DFT results

monoclinic (P21/c) HfO2 with Ce on 6.25% of the cation sites, clamped to the polar phase's (001) plane at 0% biaxial strain, in its own lowest orientation, one quasi-random Hf30Ce2O64 cell | DFT (LDA) (remark: not checked against measurements) | min(apc, bpc, cpc) 5.006 Å | second-longest pseudocubic lattice parameter 5.200 Å | largest pseudocubic lattice parameter 5.231 Å
gas-phase reaction (CH3)3CNH2 → CH3C(CH3)NH2 + CH3 | a collision-limit estimate on r²SCAN-D4//PBE0-D3(BJ) with Lindemann falloff (remark: not checked against measurements) | log10(k_max / s⁻¹) at 300 °C in 100 Pa N2, with k_max an upper bound on the rate constant -8.0
polar orthorhombic (Pca21) HfO2 with Gd on 12.5% of the cation sites, Ti on 6.25% of the cation sites and compensating vacancies on 3.12% of the O sites, stress-free, one quasi-random Hf26Gd4Ti2O62 cell | DFT-HSE06 (remark: not checked against measurements; the polar phase is strongly distorted) | mean electronic dielectric constant 4.40
RhSi in Pnma, stoichiometric compound | r²SCAN + transition-state theory with r²SCAN vibrations (remark: this method missed its lab check on diffusion in compounds; a lower path may exist) | activation energy for net-transport (non-tracer) diffusion of whole formula units along the a axis at 300 °C 4.83 eV | lg(D∥a/(cm²/s)) for net, non-tracer transport of complete formula units, T = 100 °C -64.6 | lg(D∥a/(cm²/s)) for net, non-tracer transport of complete formula units, T = 300 °C -41.9 | lg(D∥a/(cm²/s)) for net, non-tracer transport of complete formula units, T = 400 °C -35.6 | D0,a(formula unit), net transport, not tracer 4 cm²/s | activation volume for net-transport (non-tracer) diffusion of whole formula units along the a axis 0.98 atomic volumes
WSi2 in I4/mmm, self-supporting film (orientation (110), thickness 0.68 nm), 3 atomic planes, ordered array of 5.6 O adatoms per nm² on the upper surface, at 300 K, current flow in the [1-1-1] direction | RPBE on rescaled r²SCAN geometries (remark: not checked against measurements) | ballistic-limit G/W 5.96 G₀/nm | Sharvin conductance per unit cross section GSh/A 0.671 ×10¹⁵ S/m² | Sharvin conductance per unit area relative to the bulk value 4.21 | conductivity normalised by its bulk value at the same constant τ 2.06 | ballistic conductance normalised by that of the bare film for the same transport direction 0.816
fluorine at the coincidence-lattice interface of copper (111) with the tantalum-terminated (0001) face of WC-type TaN, solute coverage 1 atom per 0.66 nm², 4:3 coincidence cell, 30° rotation, TaN strained -0.6% and -0.6% | RPBE (remark: the same calculation in r2SCAN missed its lab check; an idealized interface, with no sites tried inside the TaN; the two sides sheared, so it depends on the coverage; the conductor would break within itself first) | Rice-Wang embrittlement energy per solute atom, signed negative for embrittlers and positive for cohesion enhancers, solute ending up on the TaN fracture surface -3.34 eV
amorphous In-Ga-Zn oxide (In:Ga:Zn = 1:2:1), Ga atom (with a share of the trapped electrons; neighbours O at 1.83, 1.86 and 1.89 Å; nearest metal In at 2.70 Å; 4.4 Å from the defect) at interstitial H (charge -1; as a hydroxyl; nearest metals In at 2.6 Å, Ga at 2.6 Å, In at 2.6 Å, Ga at 2.9 Å and Ga at 3.3 Å) | DFT-r2SCAN (remark: a learned potential made the glass; metals trap two of the electrons, and in HSE06 such forms are almost never as stable as charge +1; includes a lasting rearrangement of the glass) | additional s electron count in the atom's sphere compared with its defect-free value 0.05
gaseous Sn(OEt)⁻, triplet, anion of: ethoxotin | ωB97X-D3(BJ) | zero-point energy correction 1.865 eV
methylated amorphous SiO2 (a model of SiOCH), with 2.8 Si-CH3 and 1.4 OH per nm², carrying the product of O-H* + Ru(C6H6)(chd) → O-Ru(C6H6)(chd·H)*, reaction Ru(C6H6)(chd·H)* + H2 → RuH(C6H6)* + chd·H2, supercell area of 1.45 nm² | ωB97M-V//r²SCAN+rVV10 (remark: not checked against measurements; a lower path may exist; an unconfirmed saddle; one patch of a glass that a learned potential made; the saddle may be that of another motion; the slab may have a lower form) | activation barrier relative to the adsorbed state 1.66 eV | apparent activation energy relative to the separated reactants 1.57 eV
t-HfO2:Fe (P42/nmc) with 12.5% Fe on the cation sublattice and 3.12% charge-compensating V_O on the O sublattice, stress-free, Hf28Fe4O62 SQS supercell, one configuration | DFT-PBEsol (remark: not checked against measurements; the tetragonal cell is distorted, and is tetragonal only on average) | mean electronic dielectric constant 5.46
phosphosilicate glass with one P to eight Si (modelled as Si32P4O74), one CO molecule | r²SCAN+rVV10 (remark: not checked against measurements; the glass is a bond-switching model) | median lowest-site insertion energy E_ins (5 cells, free-gas reference, negative = bound) -0.30 eV | E_sol + ΔZPE (lowest-energy site, free-gas reference, negative if bound, median of 5 cells) -0.27 eV
amorphous indium gallium zinc oxide with an atomic ratio of In:Ga:Zn = 2:1:1, O atom (bonded to 1 In, 1 Ga and 2 Zn; 2.75 Å from the defect) at interstitial H (charge -1; as H on metal; nearest metals Zn at 1.6 Å, Zn at 1.7 Å, In at 2.6 Å, Ga at 2.9 Å and Zn at 3.2 Å) | LAK on r²SCAN geometries (remark: such values missed their lab check; a learned potential made the glass; usually not the lowest form at this charge; includes a lasting rearrangement of the glass; the sign means little, as η is near 1) | ¹⁷O quadrupolar coupling constant C_Q 1.79 MHz
amorphous InGaZnO4 quenched at 3 K/ps, O atom (bonded to 2 Ga and 1 Zn at 1.83 to 2.04 Å), quenched structure 4, no defects | r²SCAN with semicore states (remark: such values missed their lab check; a learned potential made the glass) | ¹⁷O quadrupolar coupling constant C_Q 4.57 MHz
amorphous Ta2O5 with 4.7 OH/nm², reaction O-H* + Ru(EtCp)2 → O-Ru(EtCp)* + EtCpH (Ru(EtCp)2 = bis(ethylcyclopentadienyl)ruthenium) at a full inhibitor layer of aniline (bound by aniline + OH* → C6H6N* + H2O; 3.9 per nm²), less one molecule per cell,, lateral cell area 1.27 nm², under 10 Pa of gas | transition-state theory on optB88-vdW//r²SCAN+rVV10 (remark: not checked against measurements; one patch of a glass that a learned potential made; the slab has a lower form; with estimated vibrations) | Arrhenius desorption energy E_des of the gaseous product, T = 250 °C 1.83 eV | log10(k_des/s⁻¹) of the gaseous product at 250 °C 2.1
Ni segregant at the O-terminated Mo(110)/SiO2(0001) coincidence interface (SiO2 as α-quartz), most compressed Mo site, solute density 1/1.19 nm⁻², coincidence cell 17:6, twist 4.7°, ε(SiO2) = -0.9%, -4.3% | DFT-r2SCAN (remark: not checked against measurements; an idealized interface, with no sites tried inside the SiO2; the partner has distorted) | segregation energy relative to a substitutional site in bulk Mo (negative = favorable segregation) -0.79 eV
isolated Cu adatom on Co(0001) whose top layer contains Pt at a fraction of 1/4 | RPBE (remark: the added element's arrangement is assumed) | minimum adatom–Co distance in the ground-state adsorption geometry 2.44 Å | Δz from the clean surface's topmost atom, at the most stable binding site 1.73 Å | QTAIM (Bader) charge at the minimum-energy site 0.09 e | unsigned Hirshfeld spin moment of the adatom in its ground-state adsorption site 0.08 μB
acidic hydrolysis of Ge(OH)3-OSi(OH)3 (model cluster for the oxide of SiGe) at its Ge–O bond using H3O⁺ in aqueous medium, associative attack at 1 molar etchant, with 3 more water molecules included explicitly | LC-ωPBE-D3(BJ)/SMD//B3LYP-D4 (remark: this method missed its lab check; the change with temperature is unreliable; probably too high, as the hydronium must stay beside the bond) | log10 of the Eyring rate constant per bond (s⁻¹) at 80 °C and 1 M etchant 0.4 | log10 of the Eyring rate constant per bond (s⁻¹) at 160 °C and 1 M etchant 0.5
indium zinc oxide (amorphous, 2 In per 1 Zn), Zn atom (bonded to 4 O; 3.12 Å from the defect) at an O vacancy holding two H (charge 0; as two H on metals; the missing O was bonded to 2 In and 2 Zn; nearest metals In at 2.1 Å, Zn at 2.2 Å, Zn at 2.3 Å, In at 2.3 Å and Zn at 3.3 Å) | DFT-r2SCAN (remark: such values missed their lab check; a learned potential made the glass) | nuclear quadrupole coupling constant C_Q of ⁶⁷Zn -21.8 MHz | electric field gradient asymmetry parameter 0.81
Ru(cymene) adsorbed on Ru(10-15), cymene: p-cymene | optB88-vdW//rev-vdW-DF2 (remark: the same calculation in rev-vdW-DF2 missed its lab check) | formation energy, ΔE_form, using solid Ru, CH4 gas and H2 gas as references 5.98 eV
gas-phase ligand exchange TiCpCl3 + Si2H6 → TiHCpCl2 + SiH3SiH2Cl | ωB97M-V//ωB97X-D3(BJ) (remark: not checked against measurements) | H(TS) − H(separated reactants) at 298 K on the singlet (S = 0) surface 105.2 kJ mol⁻¹
the gas-phase reaction InCl2(OtBu) → InCl(OtBu) + Cl | PBE0-D3(BJ) (remark: not checked against measurements) | bond dissociation enthalpy at 298 K 356.6 kJ mol⁻¹ | reaction entropy at a temperature of 298 K and a pressure of 1 bar 137 J/(mol K)
amorphous MoO3 slab with a surface OH density of 4.1 per nm², modeling the native oxide on molybdenum, reaction O-H* + RuO4 → O* and (RuO4·H)*, supercell area of 1.46 nm² | ωB97M-V//r²SCAN+rVV10 (remark: not checked against measurements; its electronic state is in doubt; one patch of a glass that a learned potential made) | energy change of reaction from isolated reactants to adsorbed products 0.55 eV
Br⁺ + Mn + 2e⁻ channel in the electron ionization of gas-phase MnBr | r²SCAN-D4//ωB97X-D3(BJ) (remark: not checked against measurements; includes a large, rough spin-orbit shift) | thermodynamic energy threshold E_thr at 0 K 15.34 eV
Si-I, carbon-nitrogen pair (C_i–N_Si), minimum-energy configuration at every charge state | DFT-HSE06 (remark: a charge isn't stable at this strain) | ε(0/-1) − E_VBM at +2% (001) biaxial strain, lowest-energy orientation 0.814 eV
2H-MoS2 (P63/mmc) with As on 2.08% of the S sites (7.7×10²⁰ cm⁻³), bulk layered crystal, periodic array of neutral dopants, at the undoped r2SCAN+rVV10 lattice, no spin-orbit coupling | LAK on r²SCAN+rVV10 geometries (remark: not checked against measurements) | ΔE_VBM (doped minus undoped, host cores aligned) 0.083 eV | retained spectral weight at the valence band maximum (VBM) 96 % | projection of the VBM state onto As 2.1 % | ΔE_CBM (doped minus undoped, host cores aligned) 0.019 eV | Bloch spectral weight of the CB edge 97 % | CBM weight on As 0.1 %
reaction ZrHF3(g) → ZrHF2(g) + F(g) | B2GP-PLYP-D3(BJ)//ωB97X-D3(BJ) (remark: not checked against measurements) | bond strength (BDE, 0 K) 6.83 eV
amorphous Si3N4 with 4.3 NH2 and 4.3 NH per nm², reaction NH2* + Si(OH)(OtBu)3 → C12H27O4Si* + NH3 (Si(OH)(OtBu)3 = tris(tert-butoxy)(hydroxy)silane), 1.16 nm² cell, gas at 10 Pa | transition-state theory on rev-vdW-DF2//r²SCAN+rVV10 (remark: this method missed its lab check on sticking probabilities; a lower path may exist; crowded by its periodic images; its edge-sharing tetrahedra may be unusually reactive; one patch of a glass that a learned potential made; the slab has a lower form; with estimated vibrations) | log10 of net reaction events per site per second at 150 °C, disregarding competing reactions -3.6 | log10 of net reaction events per site per second at 250 °C, disregarding competing reactions -3.8 | log10 of net reaction events per site per second at 350 °C, disregarding competing reactions -3.9 | log10 of net reaction events per site per second at 450 °C, disregarding competing reactions -4.0
neutral Cd atom interacting with a neutral Ta atom in vacuum, lowest electronic state found, relative to the separated-atom limit | scalar-relativistic r²SCAN (remark: not checked against measurements; lacks spin-orbit coupling, which matters here) | V(r = 1.8 Å) 9.239 eV | V(r = 2 Å) 3.919 eV | V(r = 2.2 Å) 1.394 eV | V(r = 2.4 Å) 0.231 eV | V(r = 2.6 Å) -0.292 eV | V(r = 2.8 Å) -0.429 eV
Pt3Al in P4/mbm | RPBE//rev-vdW-DF2 | E_f -0.69 eV per atom [expt.: formation enthalpy = -280 kJ/mol (quoted from the de Boer 1988 and Pretorius 1991 compilations)]
tungsten vacancy in amorphous W64B20N16, arithmetic mean over sites | DFT-r2SCAN (remark: not checked against measurements; a learned potential made the glass; sites were chosen for an easy hop of the host's atom) | vacancy-mediated migration barrier of an adjacent W atom into the empty site 0.89 eV
monoclinic HfO2 in P21/c, interstitial C, net spin 1 μB at charge -3 and 0 μB at charge -4, in a metastable form at charge -4 | r²SCAN + one-dimensional multiphonon theory with HSE06 coupling (remark: one charge is never the lowest (negative U); the same atoms are lower as another defect; the repulsion is overstated; such values missed their lab check badly, and real capture can be far faster) | electron-capture cross section of the -3 charge state at 300 K, direct multiphonon process 9.7e-21 cm²
thermal ALD of Mo on Mo(110) from Mo((CH3)3CN)2Cl2, then CH3CH2I, then H2, doses: 10 Pa for 2 s then 100 Pa for 10 s then 100 Pa for 10 s, with 5 s purges | a mean-field microkinetic model on optB88-vdW//rev-vdW-DF2 (worse than guessing on published processes) (remark: this model missed its lab check; the model has no sink for the precursor's carbon, so any that stays limits growth; no growth of Mo, with solid C favoured; that may be false, as this functional puts deposition too far uphill) | net areal density of Mo atoms added per cycle at 100 °C 0.00 atoms/nm² | net areal density of Mo atoms added per cycle at 200 °C 0.00 atoms/nm² | net areal density of Mo atoms added per cycle at 400 °C 0.029 atoms/nm²